formula	symmetry	case	experimental value	theory	cell volume per atom [Å^3/atom]
BaSbBr	Fmmm	-	-	revPBE+D3(BJ)	37.1
MoSeTe	P-3m1	+2.4% biaxial strain in the (0001) plane	-	rev-vdW-DF2	23.7
gahnite (zinc aluminate)	-	uniaxial strain ε = -2.4% along [001]	unstrained ZnAl2O4 (Fd-3m): volume 9.44 Å³/atom (diffraction)	rigid-ion Morse (force field)	9.3
lithium cobalt tantalum oxide (Li2Co3TaO8)	R-3m	uniaxial strain ε = +2% along [0001]	-	PET-MAD-S 1.6 (machine-learned potential)	9.7